- orthorhombic La2Co3 in Cmce, No. 64, -2% biaxial strain in the (001) plane: PET-OMat-S (machine-learned potential) volume 18.8 Å³ per atom [experimental value: unstrained La2Co3 (Cmce): volume = 19.59 Å³/atom (diffraction)]
- hexagonal tin diselenide in P63/mmc, No. 194: PBE+D3(BJ) volume 24.4 Å³ per atom [experimental value: SnSe2 (P-3m1): volume = 25.64 Å³/atom (diffraction)]
- trigonal HfSnSSe3 in P3m1, No. 156, at 3 GPa: PET-OMat-S+D3(BJ) (machine-learned potential) volume 22.6 Å³ per atom
- tetragonal ZrLiPb2 in P4/nmm, No. 129: PET-MAD-S 1.6 (machine-learned potential) volume 22.7 Å³ per atom
- Ag3Sb in Pmm2: r²SCAN volume 19.7 Å³ per atom [experimental value: volume = 18.69 Å³/atom (diffraction)]
- Hf2TiCrN4 in P2/m, +0.5% biaxial strain in the (100) plane: PET-OMat-S (machine-learned potential) volume 10.6 Å³ per atom
- AuSn8Sb in C222, +0.75% biaxial strain in the (010) plane: PBEsol volume 26.6 Å³ per atom
- rhombohedral ScYLu2O6 in R32, No. 155, at 3 GPa: PBE volume 13.7 Å³ per atom
- rock salt lutetium nitride: PET-OMAD-S (machine-learned potential) volume 12.7 Å³ per atom [experimental value: volume = 13.53 Å³/atom (diffraction)]
- cubic ZrGeSi4N8 in F-43m, No. 216: PBEsol volume 9.4 Å³ per atom
- rhombohedral Hf2Zr2NbN5 in R3m, No. 160, -3% biaxial strain in the (0001) plane: PBE volume 11.3 Å³ per atom
- orthorhombic HfTi2N3 in Immm, No. 71: PBEsol volume 10.1 Å³ per atom
- zinc blende boron nitride: PET-OMAD-S (machine-learned potential) volume 5.9 Å³ per atom [experimental value: volume = 5.91 Å³/atom (diffraction)]
- tetragonal ordered Hf0.5Zr0.5SiO4 in I-4m2, No. 119: LDA volume 10.6 Å³ per atom
- antiperovskite Co3SnC, +2.4% biaxial strain in the (001) plane: PET-OMat-S (machine-learned potential) volume 11.6 Å³ per atom
- Hf2ZrTiSi4 in Pm, +0.75% biaxial strain in the (100) plane: PBEsol volume 16.5 Å³ per atom
- orthorhombic Ti4VCN4 in Immm, No. 71, +1.6% biaxial strain in the (001) plane: PBEsol volume 9.4 Å³ per atom
- monoclinic ordered Sn0.125Ge0.875S0.125Se0.875 in Pm, No. 6: rVV10 volume 25.2 Å³ per atom
- rhombohedral ordered Cs0.5Rb0.5F in R-3m, No. 166: PBE volume 26.1 Å³ per atom
- tetragonal ordered W0.5Mo0.5O3 in P4/mmm, No. 123, at 5 GPa: LDA volume 13.2 Å³ per atom
- rhombohedral lithium hexafluoroarsenate in R-3, No. 148: PBEsol volume 12.0 Å³ per atom
- wurtzite zinc sulphide, started as wurtzite: PET-OMAD-S (machine-learned potential) volume 19.2 Å³ per atom [experimental value: volume = 19.81 Å³/atom (diffraction)]
- hexagonal VMnFe4 in P-6m2, No. 187: SevenNet-l3i5 (machine-learned potential) volume 11.6 Å³ per atom
- trigonal ordered In0.25Ga0.75Te0.25Se0.75 in P3m1, No. 156, -2.4% biaxial strain in the (0001) plane: PET-OMAD-S+D3(BJ) (machine-learned potential) volume 24.4 Å³ per atom
- Mg5Se4Te in I-4m2: PBEsol volume 27.5 Å³ per atom
- monoclinic ordered Mg0.5Zn0.5SiO3 in Cm, No. 8: r²SCAN volume 9.7 Å³ per atom
- iridarsenite (IrAs2) in P21/c: PET-OMat-S+D3(BJ) (machine-learned potential) volume 17.5 Å³ per atom [experimental value: volume = 17.34 Å³/atom (diffraction)]
- rock salt strontium telluride, +2.4% uniaxial strain along [001]: rSCAN volume 38.4 Å³ per atom
- Mn5Si3 in P63/mcm: PBEsol volume 10.9 Å³ per atom [experimental value: volume = 12.44 Å³/atom (diffraction)]
- rock salt lanthanum nitride: MS2 volume 18.4 Å³ per atom [experimental value: volume = 18.30 Å³/atom (diffraction)]
- KLaTiO4 in P4/nmm, +0.8% biaxial strain in the (001) plane: SevenNet-0 (machine-learned potential) volume 14.7 Å³ per atom [experimental value: unstrained KLaTiO4 (P4/nmm): volume = 14.20 Å³/atom (298 K, diffraction)]
- rhombohedral WNbCSi in R3m, No. 160: MACE-MPA-0 (machine-learned potential) volume 13.4 Å³ per atom